1. orthorhombic Hg2CdS3 (Imm2, No. 44): Stillinger-Weber (force field) cell volume per atom 25 A^3/atom
2. CaF2-type cobalt disilicide: GFN1-xTB (tight binding) cell volume per atom 14 A^3/atom; vs expt.: volume 12.87 Å³/atom (diffraction)
3. rhombohedral WZn2GeO6 (R3, No. 146): PBEsol theoretical VBM–CBM gap 1.7 eV
4. InGaAlN3 (P3m1), +3.6% uniaxial strain along [11-20]: HSE06@PBE theoretical lowest direct bandgap 1.782 eV
5. rhombohedral Sn2HgCaLi4 (R-3m, No. 166): PBEsol (remark: doubtful: it includes the strain energy of another functional's geometry) formation energy -0.4 eV atom⁻¹
6. tetragonal Sn2LaKO6 (P4/mmm, No. 123), -2% uniaxial deformation along [001]: PBE+D3 electron band mass 0.20 m0
7. monoclinic Ga8As5Sb3 (Cm, No. 8), uniaxial [001] strain of +1.5%, laterally clamped: PBE E_strained − E_unstrained 1.708 meV/atom, stress along the uniaxial loading direction (positive for tension) 1.511 GPa
8. tetragonal TeI2 (tellurium(II) iodide) (P4_2/mnm, No. 136): rev-vdW-DF2 theoretical VBM–CBM gap 0.5 eV
9. t-tellurium: r2SCAN cell volume per atom 36 A^3/atom; vs expt.: volume 33.94 Å³/atom (diffraction)
10. trigonal Hf6CN5 (P-3m1, No. 164), -1% uniaxial deformation along [1-100]: PBEsol cell volume per atom 11 A^3/atom
11. cristobalite-like germanium(IV) selenide (I-42d, No. 122): HSE06 theoretical VBM–CBM gap 2.0 eV; vs expt.: GeSe2 (amorphous): optical gap 2.25 eV
12. tetragonal Sn3Sr2BaO9 (P4/mmm, No. 123): MACE-MPA-0 (machine-learned potential) cell volume per atom 14 A^3/atom
13. CuPt-ordered In2PAs: PBEsol minimum optical phonon frequency ω_min at the Γ point (imaginary modes negative) 46.22 cm⁻¹
14. cubic Pt4ReEr (F-43m, No. 216): PBEsol density of states N(E) averaged over approximately EF ± 0.2 eV 1.609 states/eV per atom, spin polarisation in the vicinity of the Fermi level -46.21 %, maximum local spin moment 2.687 μ_B
15. monoclinic Ni5Ge2Si3 (C2/m, No. 12): LDA density of states N(E) averaged over approximately EF ± 0.2 eV 0.469 states/eV per atom
16. tetragonal Sc2PCl3 (P4/mmm, No. 123), -1.5% uniaxial deformation along [110]: revPBE density of states N(E) averaged over approximately EF ± 0.2 eV 0.342 states/eV per atom, E_strained − E_unstrained 1.683 meV/atom, stress along the uniaxial loading direction (positive for tension) -1.454 GPa
17. rhombohedral Al2PAs (R3m, No. 160), ε_biax = -3.6% in the (11-20) plane, all other strains zero: PBE+D4 E_strained − E_unstrained 36.16 meV/atom, average in-plane stress (tensile positive) -7.998 GPa
18. rhombohedral InBi3Se3Te3 (R3m, No. 160): PBE+D3(BJ) (remark: doubtful: the gap is so narrow that the bands may be inverted) electron band mass 0.14 m0
19. CrB-type SrSi (Cmcm): LDA density of states N(E) averaged over approximately EF ± 0.2 eV 0.394 states/eV per atom
20. Bi2Te2Se, sheet, +0.8% biaxial strain in its plane: LDA E_strained − E_unstrained 0.728 meV/atom, mean in-plane stress (σxx + σyy)/2 (negative in compression) 0.633 N/m
21. cubic ZrNiSn (zirconium nickel stannide) (F-43m, No. 216), lattice parameters set to ZrPtSn values: MACE-MPA-0+D3(BJ) (machine-learned potential) bulk modulus K 70 GPa
22. tetragonal Zn5S3Se2 (I-4m2, No. 119): PBEsol theoretical lowest direct bandgap 1.613 eV
23. Li4CaSe2I2 (P4/mmm), on the lattice of Li4SrSe2I2: PBEsol static relative permittivity 13
24. cubic WSi2 (tungsten silicide) (Fm-3m, No. 225): PBE density of states N(E) averaged over approximately EF ± 0.2 eV 0.772 states/eV per atom, structural energy difference relative to the P6222 form 791.8 meV/atom